Computed values

DFT (PBEsol) gives the point defect Au_V in scheelite-type LuVO4 (I4_1/a, No. 88) (1-in-4 replacement) a calculated largest energy gap near the Fermi level of 1.100 eV and a calculated energy gap between occupied and unoccupied states of 1.100 eV. As measured, undoped LuVO4 (I41/amd) has a band gap of 3.76 eV (optical absorption). DFT (r2SCAN) predicts that Y substituting for Sc (next to 3 As, 2 S and 1 Sb) in Sc6SbAs3S2 (P-1) (1 in 18) has a unit-cell parameter a of 3.875 Å, a b of 7.777 Å, a c lattice constant of 8.672 Å, an average distance from the dopant site to its 6 nearest neighbors of 2.828 Å and a lattice volume change on a per-atom basis of 1.118 %. hybrid DFT (HSE06) predicts that the neutral point defect V_Te (site 1 of 6) in CdHgZnTe3 (P3m1, No. 156) (36-atom simulation cell) has a calculated largest energy gap near the Fermi level of 0.686 eV and a calculated energy gap between occupied and unoccupied states of 0.686 eV. DFT (PBEsol) gives the (100) face of YbAg2Si2 (I4/mmm, No. 139) (slab thickness = 6.2 Å) a WF of 4.22 eV. PET-OMat-S (machine-learned potential) predicts that the neutral point defect Zr_Hf (13-fold site) in ordered Hf1.5Zr0.5Rh (P4/mmm, No. 123) (vs. pure elements, 24 atoms/cell) has a defect formation energy of 0.05 eV. evGW@r²SCAN gives the point defect Si_Ge in LiScPtGe (F-43m, No. 216) (1-in-8 replacement) a calculated largest energy gap near the Fermi level of 1.397 eV and a calculated energy gap between occupied and unoccupied states of 1.397 eV. DFT (PBEsol) gives the point defect Fe_Pd in ScPtPdNi (Pmmm, No. 47) (1-in-8 replacement) a density of states within about 0.4 eV of the Fermi energy of 0.772 states/eV per atom, a spin polarisation of the electronic states near the Fermi level of -24.48 %, a net magnetic moment of the simulation cell (spin only) of 5.822 μB and a maximum site-projected spin moment of 2.840 μB. DFT (r2SCAN) gives a (10-10)-cut slab of Mn3Cu4Ge2 (approximately 12 Å thick, indexed in the unit cell of the ordered structure) a density of states within about 0.2 eV of the Fermi energy of 0.413 states/eV per atom, a spin polarisation of the electronic states near the Fermi level of -21.78 % and a maximum site-projected spin moment of 3.963 μB. DFT (r2SCAN) predicts that MgCd7Si4 (P-43m) has a reflectance R at λ = 589 nm of 56.44 % and a 193 nm extinction coefficient of 1.991. rMS-RPBEl predicts that the (11-20) surface of YNiCuZn (R3m) (8.3 Å film) has a WF of 3.81 eV. DFT (PBEsol) predicts that the point defect Pb_As in SrAs (P-6m2, No. 187) (6.25% Pb substitution) has a density of states within about 0.4 eV of the Fermi energy of 0.237 states/eV per atom. r²SCAN+rVV10 predicts that the (010) face of BaCF (C2/m, No. 12) (slab thickness = 6.5 Å) has an E_vac − E_CBM of 0.74 eV. BEEF-vdW gives the neutral point defect P_As in ordered TaAs0.4P0.6 (P-6m2, No. 187) (vs. pure elements, 30 atoms/cell) (remark: doubtful: it includes the strain energy of another functional's geometry) a defect formation energy of -0.84 eV. DFT (PBEsol) predicts that the point defect Si_Ga in ordered Ga0.5Al0.5As (P-3m1, No. 164) (1-in-9 replacement) has a ΔE_sub of 0.30 eV. hybrid DFT (HSE06) gives HfO2 (Pbcn, No. 60) a calculated Eg of 6.41 eV. In the lab, HfO2 (phase not stated) shows a band gap of 5.6 eV. DFT (PBEsol) gives the (100) face of InAlPAs (Pmn2_1, No. 31) (slab thickness = 6.1 Å) a γ_surf of 0.79 J m⁻².